Computed values

Formula	Space group	Case	Method	Remark	Result	experiment
Ca-Ag-Al compound Ca$_{3}$Ag$_{2}$Al$_{7}$	R-3m, No. 166	(10-11) face	BEEF-vdW, on RPBE's structures	-	N adsorption energy (BEEF-vdW) -1.15 eV	-
strontium beryllium niobium oxide (Sr$_{5}$BeNb$_{36}$O$_{96}$)	Pm, No. 6	-	r2SCAN	-	ρ 4.92 g/cc; decomposition energy (negative if stable) 22 meV atom⁻¹; cohesive energy of the solid 6.70 eV atom⁻¹	-
Sr2(O2)F2	C2/m	-	HSE06 with spin-orbit coupling where it matters, at 300 K	-	n-type DOS effective mass m$_{d}$* at the HSE06 level 1.99 m_e	-
Pb$_{16}$Zr$_{12}$Ti$_{3}$RuO$_{48}$	P1, No. 1	-	r2SCAN	-	ρ 7.96 g/cc; decomposition energy (negative if stable) 38 meV atom⁻¹; cohesive energy of the solid 5.95 eV atom⁻¹	-
InAsO3	Pnma	-	HSE06+D3	-	calculated smallest direct band-gap energy E$_{g}$,dir 3.57 eV; calculated E$_{g}$^SOC 3.42 eV; ρ 6.50 g/cc; decomposition energy (negative if stable) 30 meV atom⁻¹	-
δ-niobium(III) nitride	-	(311) face	r2SCAN	perhaps lowered by a distortion	specific surface energy 1.77 J/m²	-
yttrium gallium selenide (Y$_{4}$GaSe$_{3}$)	Pm-3m, No. 221	(100) face	r2SCAN	-	specific surface energy 0.69 J/m²	-
germanium disulphide	P2$_{1}$/c, No. 14	-	HSE06+D3	-	calculated smallest direct band-gap energy E$_{g}$,dir 3.59 eV; calculated E$_{g}$^SOC 3.30 eV; ρ 3.26 g/cc; decomposition energy (negative if stable) 10 meV atom⁻¹	GeS2 (orthorhombic, Fdd2): density = 2.942 g/cm³ (287 K); GeS2 (phase not stated): band gap = 3.4 eV
La$_{36}$Mo$_{5}$TeO$_{72}$	P-1, No. 2	-	HSE06	-	calculated E$_{g}$^SOC 3.71 eV	-
lithium hexatitanate	C2/m, No. 12	-	HSE06	-	calculated band gap E$_{g}$ 4.63 eV	band gap = 3.52 eV (powder)
cesium cadmium telluride (Cs$_{3}$CdTe$_{3}$)	P-1, No. 2	-	r²SCAN+rVV10	-	heat of formation -1.05 eV atom⁻¹	-
In4As3P	Pmm2	Co on In's site	the study of a defect (r²SCAN+rVV10, against HSE06's band edges)	-	formation energy of the defect with the Fermi level at mid-gap, under growth conditions that favour it 1.94 eV; E$_{form}$ (lowest-energy defect site, midgap E$_{F}$, growth conditions favouring the defect) 1.94 eV	-
ZnAlAsSe	I2$_{1}$2$_{1}$2$_{1}$, No. 24	-	HSE06	-	calculated smallest direct band-gap energy E$_{g}$,dir 2.27 eV; ρ 4.42 g/cc	-
DyYFe4	F-43m	-	r2SCAN	-	average volume per atom 16.4 A^3/atom	-
La-Ni-Ga compound La$_{3}$Ni$_{4}$Ga$_{4}$	I-43m, No. 217	(411) face	r2SCAN	-	specific surface energy 1.30 J/m²	-
Hf5N4	I4/m	-	r2SCAN	-	ρ 13.64 g/cc; decomposition energy (negative if stable) 42 meV atom⁻¹; cohesive energy of the solid 7.43 eV atom⁻¹; N(E$_{F}$) 0.46 per eV per atom	-
Hf-Zr-Zn compound HfZrZn$_{2}$	Fm-3m, No. 225	-	r2SCAN	-	total magnetic moment per atom 0.00 μ_B/atom	-
Tb$_{2}$SBr$_{2}$	R-3m, No. 166	-	r²SCAN+D4	-	bulk modulus B$_{0}$ 30 GPa	-
MgAl2GeN4	I-42m	-	PBEsol	-	heat of formation -1.04 eV atom⁻¹	-
Ba4As4Se11	Pnnm	-	HSE06	-	calculated band gap E$_{g}$ 1.57 eV	-
potassium nickel oxide (K$_{4}$Ni$_{3}$O$_{6}$)	P1, No. 1	-	r²SCAN+U	-	ρ 3.37 g/cc; decomposition energy (negative if stable) 1 meV atom⁻¹	-
Zr-In-Sn compound ZrInSn	Cmcm, No. 63	(010) face	r2SCAN	-	DFT-r2SCAN adsorption energy of atomic fluorine -2.112 eV	-
Ca$_{2}$SiN$_{2}$	P4$_{2}$/mbc, No. 135	-	r2SCAN	-	heat of formation -1.19 eV atom⁻¹	-
Ta-Nb compound Ta$_{3}$Nb$_{13}$	Amm2, No. 38	-	r2SCAN	-	calculated band gap E$_{g}$ 0.00 eV	-